Simulation summary

formula & symmetry & case & method & remark & result & observed \\
\hline
BaCd$_{3}$O$_{4}$ & Cmmm, orthorhombic & - & MACE-MPA-0 (machine-learned potential) & without LO-TO splitting & highest Γ-point phonon frequency 436 cm^-1 & - \\
AgCdGaTe2Se & Cc & +3% biaxial strain in the (100) plane & AM05 & doubtful: the gap is so narrow that the bands may be crossed or inverted & computed E$_{g}$^dir 0.210 eV & - \\
CrCo$_{3}$ & I4/mmm, tetragonal & - & PBEsol+SOC & doubtful & near-Fermi-level density of states (DOS, window half-width ≈ 0.2 eV) 1.248 states/eV per atom; maximum spin magnetic moment on a single atom 0.957 μ_B; largest absolute orbital contribution to an atom's magnetic moment 0.040 μ_B & - \\
CrIr$_{2}$ & C2/m, monoclinic & - & HSE06 & - & computed energy gap 0.00 eV & - \\
GaAlPAs & Pmm2 & +2.25% biaxial strain in the (100) plane, other dimensions held & GFN1-xTB (tight binding) & - & strain energy 10.01 meV atom⁻¹; mean in-plane stress σ$_{∥}$ (positive = tensile) 3.059 GPa & - \\
double perovskite tricalcium tungstate & - & +1.2% strain applied along the [100] axis & r2SCAN & - & conduction-band effective mass 1.16 m_0 & - \\
Mn3P & I-4 & - & HSE06 & doubtful: it includes the strain energy of another functional's geometry & enthalpy of formation 0.40 eV/atom & - \\
Ru$_{2}$P$_{2}$SeS & P$\bar{1}$, triclinic & ordering with P$\bar{1}$ symmetry, 64% of pairs unlike & r2SCAN & - & computed energy gap 0.50 eV & - \\
LaZr2Pb & Cmcm & on the lattice of LaZr2Sn & HSE06 & - & computed energy gap 0.00 eV & - \\
Co2Pd2Cu & I4mm & - & PBEsol & - & elastic tensor component C$_{11}$ 328.1 GPa; elastic tensor component C$_{12}$ 112.0 GPa; elastic tensor component C$_{13}$ 178.6 GPa; elastic tensor component C$_{33}$ 247.7 GPa; elastic tensor component C$_{44}$ 113.9 GPa; Poisson's ratio from the Hill-averaged bulk and shear moduli 0.330 & - \\
IrRh$_{2}$Fe$_{3}$Co$_{2}$ & Fmmm, orthorhombic & - & MACE-MPA-0 (machine-learned potential) & - & volume per atom 12.9 Å^3/atom & - \\
ZrSeTe & P3m1 & -2.4% biaxial strain in the (0001) plane & r2SCAN+rVV10 & - & lattice strain perpendicular to the (0001) planes 1.218 % & - \\
γ-gallium selenide & - & under an applied pressure of 4.5 GPa & r2SCAN+D3(BJ) & - & computed E$_{g}$^dir 1.511 eV & GaSe (R3m) at ambient pressure: band gap 2.0 eV \\
BaCaMnCoO5 & I4/mmm & +2% uniaxial strain along [001] & r2SCAN & - & unit-cell parameter a 5.468 angstrom; lattice constant c 15.07 angstrom; density 5.473 g/cm^3; mean nearest-neighbour distance 2.073 angstrom; shortest center-to-vertex distance in the O coordination polyhedron 1.910 angstrom; largest O–ligand distance in the first coordination shell 1.996 angstrom & - \\
ordered FeSn$_{0.8}$Si$_{0.2}$ & P4/mmm, tetragonal & - & r2SCAN & doubtful: it includes the strain energy of another functional's geometry & enthalpy of formation 0.51 eV/atom & - \\
Ta$_{3}$Mn$_{5}$Co$_{3}$Zn & P3m1, trigonal & - & PBEsol & - & near-Fermi-level density of states (DOS, window half-width ≈ 0.4 eV) 1.148 states/eV per atom; spin polarization near E$_{F}$ -3.14 %; maximum spin magnetic moment on a single atom 0.633 μ_B & - \\